Calculated properties

According to r2SCAN meta-GGA, TiVOs<sub>6</sub>B<sub>16</sub> (P-6m2) has a magnetic moment of 0.0 μB/atom.
Experiment gives BiInO3 (Pnma) a volume of 13.99 Å³/atom (diffraction). At the r2SCANh level, BiInO3 (Pnma) shows a volume of 14 Å³/atom.
According to HSE06 hybrid DFT, SrCu<sub>2</sub>SnGeTe<sub>4</sub> (Cm) has a calculated band gap of 0.6 eV.
At the r2SCAN meta-GGA level, the (010) face of Ga<sub>3</sub>BN<sub>4</sub> (Cm) shows an ionization potential of 5.6 eV.
At the r2SCAN meta-GGA level, La<sub>2</sub>MoO<sub>6</sub> (I4<sub>1</sub>/acd) shows a bulk modulus of 104 GPa.
According to r2SCAN meta-GGA, Pd2AuCd (P4/mmm) has a magnetic moment of 0.0 μB/atom.
At the r2SCAN+rVV10 level, HgGa2Se2 (P-6m2) shows a bulk modulus of 27 GPa.
According to HSEsol, Rb<sub>4</sub>LiSn<sub>8</sub>TeI<sub>3</sub>Cl<sub>16</sub> (P1) has a volume of 33 Å³/atom.